Relaxed structures from a DFT study of interstitial Cr in MoSi2 (P6222)

They can include metastable forms and reference structures, such as a clean host or a free molecule. Learned potentials proposed many of the starting structures, and made any amorphous part.

A periodic cell (CrMo24Si48, charge -1, atomic moments summing to 0.8 μB), relaxed in r2SCAN with forces of up to 0.12 eV/Å left:
73
Lattice="0 -7.9397 -6.5772 0 -7.9397 6.5772 -9.1679 0 -6.5772" pbc="T T T"
Si -8.014 -8.574 -10.952
Mo -8.037 -9.927 -8.8
Si -5.811 -8.664 -8.795
Si -8.06 -7.297 -8.815
Mo -5.813 -5.948 -8.784
Si -8.021 -4.633 -8.808
Si -3.864 -7.302 -8.51
Si -9.118 -6.609 -6.698
Si -9.158 -14.584 -6.631
Si -6.894 -13.211 -6.605
Mo -9.157 -11.882 -6.576
Si -6.884 -10.624 -6.6
Si -4.637 -9.247 -6.603
Mo -6.908 -7.954 -6.585
Mo -2.3 -7.952 -6.576
Si -6.904 -5.257 -6.594
Mo -4.591 -3.985 -6.58
Si -6.851 -2.698 -6.598
Si -4.673 -6.579 -6.462
Si -9.075 -1.34 -6.459
Si -5.709 -15.227 -4.419
Mo -8.041 -13.905 -4.424
Si -5.757 -12.572 -4.433
Si -8.015 -11.263 -4.418
Si -3.453 -11.278 -4.408
Mo -5.737 -9.931 -4.409
Mo -1.157 -9.923 -4.411
Si -8.067 -8.603 -4.382
Si -3.472 -8.603 -4.418
Si -5.755 -7.32 -4.368
Si -1.14 -7.3 -4.423
Mo -8.009 -5.951 -4.422
Mo -3.453 -5.966 -4.392
Si -5.757 -4.621 -4.387
Si -1.173 -4.63 -4.441
Si -8.015 -3.328 -4.396
Si -3.433 -3.33 -4.399
Mo -5.747 -2.003 -4.419
Mo -1.075 -13.763 -2.172
Si -3.409 -12.58 -2.221
Si -5.737 -11.284 -2.224
Si -1.169 -11.242 -2.198
Mo -7.965 -9.981 -2.199
Mo -3.463 -9.945 -2.224
Si -5.73 -8.612 -2.211
Si -1.134 -8.607 -2.221
Si -8.101 -7.31 -2.224
Si -3.491 -7.31 -2.229
Mo -5.752 -5.968 -2.219
Mo -1.156 -5.97 -2.24
Si -7.997 -4.616 -2.2
Si -3.454 -4.639 -2.201
Si -1.213 -3.454 -2.236
Si -5.749 -3.329 -2.207
Mo -3.477 -2.06 -2.169
Si -4.608 -9.25 -0.052
Mo -2.314 -7.949 -0.091
Si -2.302 -13.226 -0.034
Si -2.292 -10.626 -0.02
Si -0.021 -9.245 -0.005
Mo -6.876 -7.946 -0.015
Si -4.601 -6.647 -0.037
Si -2.317 -5.28 -0.022
Mo -4.607 -3.965 -0.032
Mo -0.005 -3.987 -0.008
Si -2.289 -2.704 -0.009
Si -1.032 -7.145 1.882
Si -3.51 -8.668 2.078
Mo -3.504 -5.91 2.099
Mo -1.167 -9.97 2.171
Si -1.184 -4.597 2.193
Cr -2.141 -7.75 3.586
Si -0.983 -9.051 4.684

A periodic cell (CrMo24Si48, net moment 2 μB), relaxed in HSE06 with forces of up to 0.15 eV/Å left:
73
Lattice="0 -7.9397 -6.5772 0 -7.9397 6.5772 -9.1679 0 -6.5772" pbc="T T T"
Si -8.022 -8.575 -10.956
Mo -8.038 -9.93 -8.805
Si -5.838 -8.676 -8.805
Si -8.066 -7.291 -8.81
Mo -5.829 -5.944 -8.782
Si -8.028 -4.628 -8.809
Si -3.925 -7.329 -8.448
Si -9.127 -6.609 -6.684
Si -9.151 -14.59 -6.632
Si -6.891 -13.215 -6.6
Mo -9.156 -11.89 -6.59
Si -6.886 -10.621 -6.594
Si -4.64 -9.254 -6.596
Mo -6.906 -7.955 -6.586
Mo -2.299 -7.955 -6.59
Si -6.913 -5.254 -6.597
Mo -4.587 -3.988 -6.586
Si -6.851 -2.697 -6.598
Si -9.085 -1.342 -6.467
Si -4.691 -6.558 -6.43
Si -5.715 -15.224 -4.413
Mo -8.044 -13.904 -4.421
Si -5.761 -12.572 -4.428
Si -8.016 -11.264 -4.419
Si -3.45 -11.275 -4.408
Mo -5.735 -9.932 -4.404
Mo -1.157 -9.925 -4.41
Si -8.042 -8.614 -4.386
Si -3.466 -8.608 -4.417
Si -5.754 -7.323 -4.359
Si -1.14 -7.296 -4.423
Mo -8 -5.952 -4.423
Mo -3.443 -5.961 -4.392
Si -5.753 -4.622 -4.389
Si -1.164 -4.63 -4.441
Si -8.017 -3.328 -4.402
Si -3.429 -3.327 -4.404
Mo -5.747 -2.007 -4.419
Mo -1.062 -13.791 -2.19
Si -3.41 -12.599 -2.229
Si -5.736 -11.285 -2.227
Si -1.176 -11.255 -2.211
Mo -7.962 -9.971 -2.199
Mo -3.461 -9.948 -2.221
Si -5.722 -8.615 -2.208
Si -1.138 -8.604 -2.225
Si -8.051 -7.295 -2.218
Si -3.484 -7.311 -2.225
Mo -5.745 -5.969 -2.215
Mo -1.156 -5.963 -2.231
Si -7.99 -4.616 -2.204
Si -3.446 -4.636 -2.201
Si -1.215 -3.423 -2.238
Si -5.761 -3.336 -2.201
Mo -3.489 -2.038 -2.18
Si -4.61 -9.261 -0.06
Mo -2.302 -7.955 -0.082
Si -2.298 -13.226 -0.04
Si -2.287 -10.627 -0.024
Si -0.014 -9.25 -0.019
Mo -6.871 -7.949 -0.011
Si -4.597 -6.648 -0.029
Si -2.317 -5.281 -0.018
Mo -4.606 -3.964 -0.036
Mo -0.009 -3.981 -0.014
Si -2.295 -2.693 -0.015
Si -0.983 -7.228 1.924
Si -3.522 -8.657 2.049
Mo -3.505 -5.912 2.112
Mo -1.153 -9.958 2.163
Si -1.182 -4.614 2.183
Cr -2.23 -7.727 3.601
Si -0.934 -8.961 4.635

A periodic cell (CrMo24Si48, charge -1, net moment 1 μB), relaxed in HSE06 with forces of up to 0.23 eV/Å left:
73
Lattice="0 -7.9397 -6.5772 0 -7.9397 6.5772 -9.1679 0 -6.5772" pbc="T T T"
Si -8.084 -8.596 -10.965
Mo -8.03 -9.927 -8.79
Si -8.051 -7.288 -8.778
Mo -5.732 -5.955 -8.772
Si -8.01 -4.605 -8.791
Si -5.698 -8.661 -8.677
Si -7.179 -13.09 -6.788
Mo -4.542 -11.786 -6.613
Si -6.86 -10.571 -6.56
Si -9.153 -9.254 -6.575
Si -4.564 -9.254 -6.567
Mo -6.87 -7.939 -6.574
Mo -2.301 -7.932 -6.567
Si -9.151 -6.652 -6.579
Si -4.573 -6.641 -6.593
Si -6.885 -5.269 -6.592
Mo -9.158 -3.978 -6.565
Mo -4.588 -3.97 -6.575
Si -6.895 -2.655 -6.567
Cr -5.72 -13.89 -5.545
Si -8.034 -11.255 -4.397
Si -3.377 -11.255 -4.387
Mo -5.743 -9.854 -4.352
Mo -1.146 -9.924 -4.394
Si -8.041 -8.592 -4.373
Si -3.459 -8.597 -4.411
Si -5.721 -7.263 -4.375
Si -1.132 -7.277 -4.38
Mo -8.01 -5.966 -4.388
Mo -3.449 -5.944 -4.391
Si -5.739 -4.644 -4.372
Si -1.17 -4.622 -4.367
Si -8.001 -3.314 -4.412
Si -3.416 -3.318 -4.374
Mo -5.721 -2.052 -4.356
Mo -8.117 -13.887 -4.344
Si -5.806 -15.498 -4.181
Si -5.672 -12.284 -4.179
Si -3.377 -7.322 -2.3
Si -8.082 -4.588 -2.295
Si -3.455 -15.244 -2.218
Mo -1.127 -13.889 -2.171
Si -3.415 -12.567 -2.203
Si -1.196 -11.248 -2.196
Mo -8.065 -9.948 -2.213
Mo -3.432 -9.924 -2.212
Si -5.689 -8.578 -2.163
Si -1.099 -8.603 -2.194
Si -8.065 -7.3 -2.177
Mo -5.73 -5.954 -2.16
Mo -1.171 -5.962 -2.169
Si -3.403 -4.613 -2.174
Si -5.773 -3.332 -2.162
Si -1.159 -3.313 -2.197
Mo -3.401 -1.965 -2.216
Si -5.766 -11.189 -2.099
Si -4.285 -6.785 -0.215
Si -0.019 -14.626 0.007
Si -2.307 -13.198 -0.004
Mo -0.057 -11.861 -0.007
Si -2.303 -10.597 0.004
Si -4.598 -9.284 0.018
Mo -6.912 -8.057 -0.045
Mo -2.229 -7.991 -0.005
Si -2.274 -5.225 0.007
Si -2.29 -2.652 -0.019
Si -0.002 -1.317 -0.019
Mo -1.145 -9.924 2.178
Si -3.43 -8.593 2.181
Si -1.123 -7.289 2.208
Mo -3.342 -5.963 2.226
Si -1.16 -4.634 2.198
Si -1.138 -8.598 4.381

A periodic cell (CrMo24Si48, charge -4), relaxed in HSE06:
73
Lattice="0 -7.9397 -6.5772 0 -7.9397 6.5772 -9.1679 0 -6.5772" pbc="T T T"
Si -7.732 -8.621 -10.76
Si -7.958 -4.625 -8.772
Mo -7.97 -9.944 -8.704
Si -5.698 -8.586 -8.745
Si -8.06 -7.277 -8.748
Mo -5.671 -5.934 -8.729
Si -9.05 -14.301 -6.799
Mo -2.354 -8.035 -6.662
Si -6.831 -13.2 -6.594
Mo -4.583 -11.909 -6.557
Si -6.852 -10.612 -6.568
Si -4.583 -9.238 -6.59
Mo -6.879 -7.921 -6.566
Si -9.162 -6.655 -6.572
Si -4.554 -6.665 -6.578
Si -6.864 -5.262 -6.576
Mo -9.15 -4.026 -6.61
Si -6.879 -2.634 -6.57
Mo -4.583 -3.97 -6.533
Cr -0.004 -7.934 -5.48
Si -5.679 -15.184 -4.376
Si -5.74 -12.561 -4.356
Si -7.985 -11.299 -4.389
Si -3.433 -11.257 -4.358
Mo -5.73 -9.914 -4.401
Si -8.037 -8.592 -4.398
Si -3.494 -8.634 -4.373
Si -5.711 -7.273 -4.393
Mo -8.022 -5.946 -4.395
Mo -3.474 -5.929 -4.364
Si -1.137 -4.666 -4.408
Si -5.782 -4.588 -4.384
Si -8.033 -3.276 -4.409
Si -3.391 -3.349 -4.384
Mo -5.699 -2.008 -4.37
Mo -7.904 -13.876 -4.307
Mo -1.273 -9.942 -4.308
Si -1.445 -7.258 -4.181
Mo -1.171 -13.858 -2.258
Mo -8.003 -9.962 -2.256
Si -3.476 -15.241 -2.195
Si -3.433 -12.571 -2.171
Si -1.217 -11.257 -2.194
Si -5.741 -11.249 -2.172
Mo -3.505 -9.95 -2.152
Si -5.698 -8.579 -2.194
Si -1.112 -8.602 -2.17
Si -8.039 -7.306 -2.223
Si -3.476 -7.296 -2.168
Mo -5.691 -5.922 -2.235
Si -7.973 -4.589 -2.222
Si -3.446 -4.617 -2.192
Si -1.2 -3.352 -2.224
Si -5.727 -3.323 -2.194
Mo -3.483 -2.02 -2.237
Mo -1.203 -5.939 -2.126
Si -0.117 -1.574 -0.218
Mo -6.807 -7.846 -0.084
Si -2.289 -13.247 0.009
Mo -0.017 -11.852 -0.033
Si -2.304 -10.618 0.002
Si -4.614 -9.215 -0.001
Si -0.005 -9.224 0.005
Mo -2.287 -7.958 0.011
Si -4.585 -6.642 -0.013
Si -2.316 -5.266 0.01
Si -2.337 -2.678 -0.019
Mo -1.149 -9.93 2.182
Si -3.46 -8.605 2.184
Si -1.131 -7.288 2.178
Mo -3.444 -5.964 2.177
Si -1.185 -4.577 2.19
Si -1.135 -8.578 4.354

A periodic cell (CrMo24Si48, charge -3, net moment 1 μB), relaxed in HSE06 with forces of up to 0.13 eV/Å left:
73
Lattice="0 -7.9397 -6.5772 0 -7.9397 6.5772 -9.1679 0 -6.5772" pbc="T T T"
Si -7.686 -8.6 -10.732
Si -7.967 -4.617 -8.77
Mo -7.971 -9.945 -8.695
Si -5.702 -8.58 -8.744
Si -8.071 -7.264 -8.743
Mo -5.685 -5.934 -8.732
Si -9.013 -14.32 -6.828
Si -6.821 -13.197 -6.587
Mo -4.582 -11.909 -6.569
Si -6.852 -10.614 -6.566
Si -4.596 -9.238 -6.592
Mo -2.385 -8.012 -6.642
Mo -6.884 -7.918 -6.566
Si -9.164 -6.65 -6.566
Si -4.572 -6.658 -6.583
Si -6.872 -5.253 -6.577
Mo -9.16 -3.998 -6.599
Si -6.881 -2.622 -6.573
Mo -4.582 -3.971 -6.546
Cr -0.004 -7.93 -5.441
Si -5.662 -15.173 -4.386
Si -5.738 -12.554 -4.359
Si -7.989 -11.288 -4.386
Si -3.434 -11.264 -4.363
Mo -5.73 -9.915 -4.399
Si -8.04 -8.592 -4.402
Si -3.513 -8.646 -4.384
Si -5.72 -7.277 -4.395
Mo -8.024 -5.942 -4.398
Mo -3.484 -5.943 -4.377
Si -1.126 -4.682 -4.402
Si -5.78 -4.589 -4.389
Si -8.043 -3.264 -4.402
Si -3.39 -3.349 -4.389
Mo -5.69 -1.994 -4.383
Mo -7.907 -13.849 -4.32
Mo -1.268 -9.966 -4.321
Si -1.494 -7.287 -4.147
Mo -1.169 -13.863 -2.259
Mo -8.006 -9.955 -2.256
Si -3.477 -15.237 -2.197
Si -3.429 -12.573 -2.172
Si -1.209 -11.265 -2.195
Si -5.745 -11.247 -2.172
Mo -3.491 -9.948 -2.156
Si -5.697 -8.583 -2.194
Si -1.101 -8.618 -2.16
Si -8.022 -7.316 -2.239
Si -3.473 -7.302 -2.167
Mo -5.693 -5.926 -2.233
Si -7.97 -4.593 -2.224
Si -3.441 -4.619 -2.195
Si -5.733 -3.322 -2.196
Si -1.203 -3.349 -2.226
Mo -3.482 -2.015 -2.234
Mo -1.203 -5.937 -2.116
Si -0.148 -1.554 -0.241
Mo -6.783 -7.867 -0.065
Si -2.285 -13.26 0.005
Mo -0.007 -11.879 -0.024
Si -2.295 -10.627 0.001
Si -4.596 -9.222 -0.006
Si -0.002 -9.23 0.012
Mo -2.281 -7.962 0.012
Si -4.572 -6.643 -0.015
Si -2.315 -5.264 0.012
Si -2.344 -2.68 -0.014
Mo -1.148 -9.934 2.179
Si -3.452 -8.601 2.183
Si -1.128 -7.288 2.174
Mo -3.446 -5.961 2.177
Si -1.183 -4.589 2.191
Si -1.152 -8.568 4.343

A periodic cell (CrMo24Si48), relaxed in HSE06 with forces of up to 0.11 eV/Å left:
73
Lattice="0 -7.9397 -6.5772 0 -7.9397 6.5772 -9.1679 0 -6.5772" pbc="T T T"
Si -8.081 -8.593 -10.971
Mo -8.024 -9.924 -8.795
Si -8.046 -7.284 -8.785
Mo -5.733 -5.954 -8.795
Si -8.014 -4.601 -8.788
Si -5.705 -8.674 -8.67
Si -7.184 -13.113 -6.793
Mo -4.572 -11.813 -6.6
Si -6.87 -10.574 -6.561
Si -9.154 -9.251 -6.579
Si -4.564 -9.245 -6.563
Mo -6.869 -7.931 -6.577
Mo -2.298 -7.932 -6.571
Si -9.147 -6.651 -6.583
Si -4.574 -6.636 -6.594
Si -6.884 -5.274 -6.594
Mo -9.158 -3.98 -6.569
Mo -4.586 -3.979 -6.575
Si -6.895 -2.665 -6.563
Si -9.167 -1.31 -6.593
Cr -5.709 -13.879 -5.509
Mo -8.104 -13.86 -4.354
Si -3.382 -11.258 -4.393
Si -8.053 -11.237 -4.393
Mo -1.147 -9.923 -4.397
Mo -5.743 -9.844 -4.362
Si -8.039 -8.586 -4.373
Si -3.457 -8.594 -4.412
Si -5.719 -7.259 -4.376
Si -1.133 -7.271 -4.381
Mo -8.013 -5.965 -4.39
Mo -3.448 -5.942 -4.392
Si -5.742 -4.647 -4.373
Si -1.176 -4.618 -4.374
Si -8.004 -3.316 -4.412
Si -3.42 -3.323 -4.373
Mo -5.721 -2.059 -4.365
Si -5.775 -15.518 -4.172
Si -5.711 -12.257 -4.161
Si -3.375 -7.328 -2.304
Si -8.084 -4.583 -2.298
Si -3.451 -15.248 -2.213
Mo -1.131 -13.889 -2.175
Si -3.42 -12.571 -2.21
Si -1.198 -11.249 -2.201
Mo -8.057 -9.938 -2.195
Mo -3.438 -9.928 -2.217
Si -5.692 -8.578 -2.166
Si -1.098 -8.603 -2.2
Si -8.061 -7.291 -2.175
Mo -1.167 -5.963 -2.173
Si -3.408 -4.622 -2.17
Si -5.771 -3.333 -2.165
Si -1.158 -3.315 -2.193
Mo -3.408 -1.976 -2.198
Si -5.757 -11.173 -2.087
Mo -5.731 -5.956 -2.146
Si -4.283 -6.774 -0.221
Si -0.025 -14.617 0.009
Si -2.31 -13.199 -0.008
Mo -0.055 -11.859 -0.016
Si -2.3 -10.6 -0.001
Si -4.587 -9.283 0.018
Mo -6.882 -8.029 -0.03
Mo -2.228 -7.995 -0.014
Si -2.27 -5.237 0.009
Si -2.292 -2.66 -0.015
Mo -1.146 -9.924 2.182
Si -3.413 -8.61 2.187
Si -1.116 -7.29 2.201
Mo -3.355 -5.992 2.218
Si -1.159 -4.638 2.196
Si -1.139 -8.597 4.383

A periodic cell (CrMo24Si48, charge -2), relaxed in HSE06:
73
Lattice="0 -7.9397 -6.5772 0 -7.9397 6.5772 -9.1679 0 -6.5772" pbc="T T T"
Cr -9.164 -7.919 -11.855
Si -7.6 -8.665 -10.754
Si -8.082 -7.279 -8.762
Mo -5.713 -5.945 -8.755
Si -7.981 -4.612 -8.779
Mo -7.972 -9.949 -8.704
Si -5.702 -8.584 -8.742
Si -9.03 -14.41 -6.805
Si -6.831 -13.202 -6.591
Mo -9.167 -11.9 -6.597
Mo -4.582 -11.908 -6.564
Si -6.855 -10.62 -6.567
Si -4.602 -9.24 -6.595
Mo -2.395 -8 -6.621
Mo -6.886 -7.924 -6.569
Si -4.591 -6.654 -6.592
Si -9.164 -6.645 -6.572
Si -6.881 -5.255 -6.587
Mo -9.166 -3.975 -6.597
Mo -4.583 -3.974 -6.563
Si -6.874 -2.63 -6.577
Si -5.638 -15.164 -4.405
Mo -7.939 -13.852 -4.353
Si -5.747 -12.552 -4.37
Si -8 -11.273 -4.382
Si -3.426 -11.265 -4.371
Mo -5.74 -9.918 -4.394
Si -3.536 -8.656 -4.396
Si -8.044 -8.595 -4.401
Si -5.732 -7.28 -4.398
Mo -8.029 -5.94 -4.397
Mo -3.511 -5.923 -4.383
Si -1.136 -4.663 -4.401
Si -5.782 -4.598 -4.392
Si -8.036 -3.283 -4.403
Si -3.388 -3.343 -4.391
Mo -5.658 -2.019 -4.388
Mo -1.242 -9.958 -4.344
Si -1.576 -7.234 -4.166
Si -3.479 -15.239 -2.196
Mo -1.161 -13.886 -2.241
Si -3.427 -12.574 -2.178
Si -1.199 -11.27 -2.201
Si -5.749 -11.247 -2.178
Mo -8.015 -9.932 -2.236
Mo -3.471 -9.942 -2.172
Si -5.696 -8.583 -2.193
Si -1.096 -8.603 -2.177
Si -8.009 -7.312 -2.239
Si -3.473 -7.299 -2.164
Mo -5.7 -5.933 -2.228
Si -7.971 -4.602 -2.216
Si -3.442 -4.611 -2.189
Si -5.73 -3.331 -2.19
Si -1.202 -3.338 -2.216
Mo -3.473 -2.006 -2.228
Mo -1.202 -5.934 -2.123
Si -0.13 -1.458 -0.21
Si -2.292 -13.252 0.001
Si -2.288 -10.627 -0.007
Si -4.579 -9.224 -0.015
Si -0.002 -9.235 0.005
Mo -2.281 -7.956 0.01
Mo -6.766 -7.875 -0.047
Si -4.564 -6.638 -0.019
Si -2.312 -5.257 0.012
Si -2.332 -2.672 -0.015
Mo -1.142 -9.938 2.181
Si -3.438 -8.6 2.18
Si -1.125 -7.287 2.175
Mo -3.434 -5.961 2.184
Si -1.173 -4.601 2.194
Si -1.163 -8.571 4.344

A periodic cell (CrMo24Si48, charge -2, net moment 2 μB), relaxed in HSE06 with forces of up to 0.26 eV/Å left:
73
Lattice="0 -7.9397 -6.5772 0 -7.9397 6.5772 -9.1679 0 -6.5772" pbc="T T T"
Si -7.66 -8.618 -10.73
Si -7.957 -4.612 -8.766
Mo -7.979 -9.942 -8.703
Si -5.696 -8.578 -8.74
Si -8.069 -7.269 -8.746
Mo -5.684 -5.93 -8.739
Si -9.033 -14.322 -6.831
Si -6.83 -13.196 -6.59
Mo -4.583 -11.907 -6.568
Si -6.854 -10.615 -6.566
Si -4.591 -9.237 -6.591
Mo -2.366 -7.997 -6.646
Mo -6.88 -7.921 -6.572
Si -9.161 -6.65 -6.568
Si -4.572 -6.655 -6.582
Si -6.87 -5.259 -6.576
Mo -9.162 -3.998 -6.606
Si -6.875 -2.631 -6.569
Mo -4.583 -3.972 -6.547
Cr -0.004 -7.93 -5.412
Si -5.661 -15.165 -4.382
Si -5.742 -12.551 -4.361
Si -7.993 -11.283 -4.389
Si -3.43 -11.267 -4.364
Mo -5.729 -9.914 -4.4
Si -3.516 -8.654 -4.38
Si -8.036 -8.594 -4.407
Si -5.722 -7.274 -4.395
Mo -8.028 -5.941 -4.394
Mo -3.484 -5.933 -4.371
Si -1.123 -4.677 -4.4
Si -5.78 -4.591 -4.386
Si -8.046 -3.269 -4.401
Si -3.389 -3.347 -4.386
Mo -5.689 -2.004 -4.377
Mo -7.93 -13.845 -4.313
Mo -1.244 -9.967 -4.315
Si -1.522 -7.275 -4.145
Mo -1.171 -13.872 -2.264
Mo -8.003 -9.948 -2.259
Si -3.476 -15.237 -2.202
Si -3.438 -12.578 -2.174
Si -1.219 -11.269 -2.19
Si -5.736 -11.242 -2.174
Mo -3.49 -9.951 -2.161
Si -5.699 -8.583 -2.199
Si -1.104 -8.612 -2.162
Si -8.022 -7.312 -2.24
Si -3.479 -7.303 -2.163
Mo -5.702 -5.929 -2.229
Si -7.97 -4.595 -2.226
Si -3.445 -4.618 -2.19
Si -5.728 -3.323 -2.191
Si -1.203 -3.346 -2.228
Mo -3.471 -2.01 -2.232
Mo -1.197 -5.941 -2.124
Si -0.129 -1.551 -0.243
Mo -6.8 -7.882 -0.068
Si -2.291 -13.251 0.009
Mo -0.004 -11.88 -0.028
Si -2.297 -10.622 0.004
Si -4.596 -9.224 -0.005
Si -0.006 -9.23 0.01
Mo -2.287 -7.959 0.007
Si -4.577 -6.644 -0.013
Si -2.314 -5.263 0.011
Si -2.335 -2.681 -0.018
Mo -1.143 -9.936 2.183
Si -3.45 -8.603 2.182
Si -1.132 -7.288 2.169
Mo -3.447 -5.963 2.176
Si -1.179 -4.593 2.188
Si -1.15 -8.571 4.34

A periodic cell (CrMo24Si48, charge -4, net moment 2 μB), relaxed in HSE06 with forces of up to 0.11 eV/Å left:
73
Lattice="0 -7.9397 -6.5772 0 -7.9397 6.5772 -9.1679 0 -6.5772" pbc="T T T"
Si -7.713 -8.584 -10.72
Si -7.975 -4.596 -8.752
Mo -7.975 -9.941 -8.693
Si -5.701 -8.581 -8.741
Si -8.065 -7.247 -8.729
Mo -5.694 -5.926 -8.726
Si -9.007 -14.301 -6.825
Mo -2.385 -8.02 -6.652
Si -6.814 -13.196 -6.592
Mo -4.587 -11.919 -6.564
Si -6.848 -10.615 -6.567
Si -4.585 -9.244 -6.596
Mo -6.884 -7.92 -6.565
Si -4.569 -6.66 -6.583
Si -6.884 -5.25 -6.567
Si -6.901 -2.614 -6.583
Mo -4.59 -3.968 -6.539
Cr 0 -7.964 -5.496
Si -5.672 -15.175 -4.385
Si -5.736 -12.559 -4.353
Si -7.974 -11.284 -4.388
Si -3.441 -11.262 -4.359
Mo -5.696 -9.926 -4.419
Si -8.025 -8.578 -4.41
Si -3.495 -8.649 -4.387
Si -5.709 -7.28 -4.395
Mo -8.002 -5.954 -4.382
Mo -3.464 -5.948 -4.386
Si -1.128 -4.671 -4.397
Si -5.777 -4.59 -4.388
Si -8.042 -3.262 -4.395
Si -3.39 -3.349 -4.387
Mo -5.705 -1.985 -4.386
Mo -7.912 -13.852 -4.321
Mo -1.271 -9.968 -4.312
Si -1.456 -7.297 -4.157
Mo -1.174 -13.851 -2.259
Mo -8.009 -9.895 -2.324
Si -3.478 -15.239 -2.194
Si -3.437 -12.572 -2.168
Si -1.215 -11.268 -2.191
Si -5.755 -11.237 -2.178
Mo -3.494 -9.947 -2.151
Si -5.695 -8.578 -2.206
Si -1.106 -8.617 -2.156
Si -8.034 -7.312 -2.241
Si -3.47 -7.299 -2.172
Mo -5.679 -5.92 -2.238
Si -7.967 -4.592 -2.225
Si -3.436 -4.621 -2.195
Si -5.728 -3.321 -2.196
Si -1.179 -3.337 -2.207
Mo -3.487 -2.02 -2.241
Mo -1.197 -5.935 -2.126
Si -0.152 -1.621 -0.272
Mo -6.786 -7.864 -0.069
Si -2.285 -13.265 0.003
Mo -0.002 -11.874 -0.017
Si -2.299 -10.625 0.004
Si -4.604 -9.221 -0.01
Si -0.002 -9.224 0.016
Mo -2.284 -7.957 0.015
Si 0 -6.653 0.023
Si -4.574 -6.64 -0.018
Si -2.324 -5.269 0.016
Si -2.345 -2.697 -0.012
Mo -0.051 -4.04 0.06
Mo -1.153 -9.931 2.174
Si -3.455 -8.602 2.183
Si -1.129 -7.287 2.177
Mo -3.455 -5.969 2.184
Si -1.195 -4.599 2.203
Si -1.119 -8.565 4.342

A periodic cell (CrMo24Si48, charge -1, net moment 3 μB), relaxed in HSE06:
73
Lattice="0 -7.9397 -6.5772 0 -7.9397 6.5772 -9.1679 0 -6.5772" pbc="T T T"
Si -8.08 -8.594 -10.965
Mo -8.027 -9.929 -8.788
Si -8.052 -7.289 -8.769
Si -8.014 -4.592 -8.774
Si -5.697 -8.658 -8.678
Mo -5.731 -5.949 -8.749
Si -7.115 -13.154 -6.771
Mo -4.549 -11.779 -6.604
Si -6.861 -10.582 -6.568
Si -9.151 -9.255 -6.582
Si -4.565 -9.251 -6.571
Mo -6.869 -7.939 -6.575
Mo -2.294 -7.937 -6.573
Si -9.157 -6.649 -6.58
Si -4.569 -6.644 -6.591
Si -6.884 -5.269 -6.59
Mo -9.157 -3.969 -6.571
Mo -4.579 -3.969 -6.561
Si -6.905 -2.65 -6.56
Cr -5.578 -13.814 -5.456
Si -3.41 -11.281 -4.392
Si -8.087 -11.215 -4.401
Mo -1.143 -9.921 -4.393
Mo -5.753 -9.839 -4.361
Si -8.038 -8.58 -4.376
Si -3.456 -8.604 -4.419
Si -5.717 -7.26 -4.387
Si -1.132 -7.274 -4.384
Mo -8.022 -5.96 -4.4
Mo -3.432 -5.945 -4.405
Si -5.744 -4.639 -4.383
Si -1.166 -4.627 -4.369
Si -8.009 -3.317 -4.403
Si -3.409 -3.321 -4.373
Mo -5.73 -2.043 -4.364
Mo -8.098 -13.879 -4.333
Si -5.811 -15.482 -4.171
Si -5.891 -12.238 -4.106
Si -3.359 -7.323 -2.32
Si -8.06 -4.599 -2.274
Si -3.449 -15.245 -2.217
Mo -1.121 -13.893 -2.164
Si -3.422 -12.576 -2.21
Si -1.19 -11.261 -2.205
Mo -8.058 -9.931 -2.198
Mo -3.437 -9.935 -2.225
Si -5.691 -8.57 -2.184
Si -1.092 -8.61 -2.2
Si -8.061 -7.292 -2.186
Mo -5.729 -5.954 -2.212
Mo -1.166 -5.961 -2.168
Si -3.417 -4.619 -2.174
Si -5.77 -3.333 -2.17
Si -1.168 -3.314 -2.189
Mo -3.403 -1.967 -2.222
Si -5.741 -11.155 -2.064
Si -4.38 -6.907 -0.273
Si -0.007 -14.608 0.004
Si -2.299 -13.199 -0.012
Mo -0.033 -11.876 -0.009
Si -2.289 -10.603 -0.005
Si -4.586 -9.319 0.024
Mo -6.888 -8.012 -0.043
Mo -2.238 -8.007 -0.022
Si -2.305 -5.249 0.004
Si -2.291 -2.656 -0.008
Si -0.005 -1.304 -0.018
Mo -1.143 -9.925 2.175
Si -3.425 -8.592 2.187
Si -1.124 -7.286 2.197
Mo -3.305 -5.981 2.216
Si -1.153 -4.639 2.187
Si -1.133 -8.593 4.379
